Computed values

formula & space group & case & experiment & theory & remark & result \\
\hline
Y4GeBiTe2 & P2/m & - & - & DFT-LDA & - & electronic DOS in a window of about ±0.4 eV centered on the Fermi energy 0.311 states/eV per atom \\
Sr3V2O8 & R-3m & Al substituting for V, 12.5% Al & undoped Sr3V2O8 (R-3m): band gap = 3.45 eV (powder, 295 K, UV-visible diffuse reflectance) & HSE & doubtful: the cell's symmetry or starting geometry may have kept it from a lower structure & theoretical widest band gap in the vicinity of the Fermi level 3.377 eV; theoretical highest occupied to lowest unoccupied eigenvalue gap 1.528 eV; highest spin moment of any atom 0.539 Bohr magnetons \\
NbSe2Cl2 & P-1 & Ti replacing Nb, 1 in 6 & - & DFT-LDA & - & total spin magnetic moment of the cell 1 Bohr magnetons; highest spin moment of any atom 0.414 Bohr magnetons \\
Sn2Sr3O7 & Cmcm & Mn replacing Sn, 1 in 8 & - & GGA-PBEsol & - & theoretical widest band gap in the vicinity of the Fermi level 1.937 eV; theoretical highest occupied to lowest unoccupied eigenvalue gap 1.937 eV \\
SnSi9 & Cm & Al replacing Si (site 4 of 5), 1 in 45 & - & GGA-PBEsol & doubtful & substitution energy 0.60 eV \\
CuV3Ti2 & R-3m & - & - & r²SCAN & - & volume 14.3 Å^3/atom \\
Cu2Ag7 & C2/m & - & - & BEEF-vdW & - & electronic DOS in a window of about ±0.2 eV centered on the Fermi energy 0.267 states/eV per atom \\
MoTa2N3 & P-6m2 & - & - & GGA-PBEsol & - & formation energy from the elements -1.02 eV/atom \\
AuYSi & Pnma & - & - & SevenNet-0 (machine-learned potential) & - & bulk modulus B_0 97 GPa \\
GaIn5P2Sb4 & Cm & - & - & GGA-PBEsol & - & theoretical bandgap energy 0.00 eV \\
Ga2MgSe2Te2 & C2 & Li replacing Mg, 1 in 5 & - & GGA-PBEsol & - & substitution energy 0.86 eV \\
CsSnBiI5Br & Cc & - & - & GGA-PBEsol & - & m_e* 0.46 m₀ \\
Y4GeBiSe2 & P2/m & Sn replacing Bi, 1 in 4 & - & HSE & - & substitution energy 0.43 eV \\
full-Heusler Co2MnGe & - & Pt replacing Ge, 1 in 8 & - & LDA (VWN) & - & electronic DOS in a window of about ±0.4 eV centered on the Fermi energy 0.651 states/eV per atom; highest spin moment of any atom 2.908 Bohr magnetons \\
ScLaO3 & P2_1/m & - & - & GGA-PBEsol & - & Θ_D (elastic) 411.2 K \\
Al5Ru6Ti (010) surface & Cmmm & 6.3 Å film & - & r²SCAN & - & nearest-neighbor distance averaged over all atoms 2.565 Å; film thickness (nucleus to nucleus) 4.193 Å; min. internuclear distance 2.547 Å \\
RhFe4Ti5 (110) surface & P4/mmm & 4.2 Å film & - & r²SCAN & doubtful & vacuum work function 4.17 eV \\
CaBaN4 & C2 & neutral Ca interstitial, 24-atom cell, from the pure elements & - & PET-MAD-S 1.6 (machine-learned potential) & - & defect formation energy 2.42 eV \\
W5Ti2 & R-3m & - & - & DFT-LDA & - & electronic DOS in a window of about ±0.4 eV centered on the Fermi energy 0.792 states/eV per atom \\
AlTi (0001) surface & R-3m & 9.1 Å film & - & r²SCAN & - & nearest-neighbor distance averaged over all atoms 2.825 Å; film thickness (nucleus to nucleus) 6.853 Å; min. internuclear distance 2.788 Å \\
Ni2Sc3Mg (110) surface & P4/mmm & 4.4 Å film & - & r²SCAN & - & vacuum work function 3.23 eV \\
AgPd3 (311) surface & Pm-3m & 10.6 Å film & - & GGA-PBEsol & - & vacuum work function 4.94 eV \\
RhNaF6 & Fm-3m & - & - & r²SCAN & - & magnetization M 0.25 μB per atom \\
LiBr & - & thin (11-20)-oriented layer, about 8 Å thick, with Cl for the outermost Br & - & PBEsol+D3(BJ) & - & E_vac − E_CBM 1.93 eV \\
Cu6Pt5Ni3Co2 & P1 & - & - & HSE & - & electronic DOS in a window of about ±0.4 eV centered on the Fermi energy 0.322 states/eV per atom; spin polarization near the Fermi level -13.64 %; highest spin moment of any atom 2.411 Bohr magnetons \\
CuZrHfSi4 (001) surface & Cmcm & 7.3 Å film & - & r²SCAN & - & nearest-neighbor distance averaged over all atoms 2.468 Å; film thickness (nucleus to nucleus) 5.753 Å; min. internuclear distance 2.240 Å \\
Cu2NiCo (11-20) surface & P3m1 & 3.7 Å film & - & HSE & doubtful & vacuum work function 4.27 eV \\
AlAg2NaF6 & R-3 & Pb replacing Na, 1 in 4 & - & DFT-LDA & doubtful: it includes the strain energy of another functional's geometry & substitution energy 3.11 eV \\
Al2Co3Cu & P4/mmm & - & - & GGA-PBEsol & - & bulk modulus B_0 196 GPa \\
Co2RuW & P4/mmm & neutral B in an interstitial position, 32-atom cell & - & r²SCAN & - & max. displacement of host atoms 0.132 Å \\
Mo2TiS6 & Cm & two-dimensional structure, 1 layer & - & rVV10 & - & cleavage energy 0.47 J/m² \\
MgZn2S3 & I-4m2 & neutral S interstitial, 30-atom cell & - & DD-PBE0 & - & theoretical widest band gap in the vicinity of the Fermi level 3.984 eV; theoretical highest occupied to lowest unoccupied eigenvalue gap 3.984 eV \\